DFT results

We ran LAK on hexagonal V2WC3 in P-62c, no. 190 and found that its density of states within about 0.4 eV of the Fermi energy is 0.766 states/eV per atom.
We ran LDA on SnGeSiN4 in P21/m (-1% biaxial strain in the (001) plane) and found that its lattice parameter along the a axis is 8.008 Å, its lattice constant b is 3.070 Å, its c-axis length is 8.239 Å, its mass density is 5.167 g cm⁻³, its mean nearest-neighbour (NN) spacing is 1.794 Å and its smallest first-neighbour distance of tin is 1.974 Å.
We ran GGA-PBE on trigonal Cd2AsCl in P3m1, no. 156 (external pressure of 1.5 GPa) and found that its V/N is 29.4 A^3/atom.
We ran r2SCAN+rVV10 on tetragonal Ba2ZrMnO6 in P4/mmm, no. 123 (remark: not the ground state) and found that its total magnetic moment per atom is 0.30 μB per atom.
When rock salt PbTe in Fm-3m, no. 225 (uniaxially strained by +1% along [001]) is calculated with PET-MAD-S 1.6 (machine-learned potential), the lowest optical-branch frequency at the BZ center (negative for an imaginary mode) is 19.73 1/cm.
When monoclinic Sn3Ge4SeTe6 in Cm, no. 8 ((001) biaxial strain, ε = -3%) is calculated with HSE06, the calculated Eg^dir is 0.618 eV.
We ran r²SCAN on tetragonal Ge in I4/mmm, no. 139 and found that its V/N is 24.2 A^3/atom. When Ge (Fd-3m) is measured, the volume is 22.63 Å³/atom (diffraction).
When monoclinic Ti2ZrMoC4 in C2/m, no. 12 ((001) biaxial strain, ε = -0.5%) is calculated with GGA-PBE, the V/N is 10.8 A^3/atom.
When SrMgHfTiO6 in F-43m (at 4 GPa) is calculated with HSEsol, the calculated Eg^dir is 3.075 eV.
We ran GGA-PBEsol on orthorhombic Co3NiSi8 in Cmmm, no. 65 and found that its lattice parameter along the a axis is 7.539 Å, its lattice constant b is 10.64 Å, its c-axis length is 3.758 Å, its mass density is 5.068 g cm⁻³, its mean nearest-neighbour (NN) spacing is 2.294 Å and its smallest first-neighbour distance of cobalt is 2.289 Å.
We ran PET-OMat-S (machine-learned potential) on hexagonal PdCoNi2 in P-6m2, no. 187 and found that its elastic modulus C44 is 53.38 GPa, its polycrystalline Poisson's ratio ν (Hill average) is 0.330, its polycrystalline P-wave velocity is 5.423 km s⁻¹, its aggregate shear-wave velocity VS is 2.730 km s⁻¹ and its elastic-constant Debye temperature TD is 396.9 K.
We ran GGA-PBE on InAlO3 in P63/mmc and found that its V/N is 11.3 A^3/atom.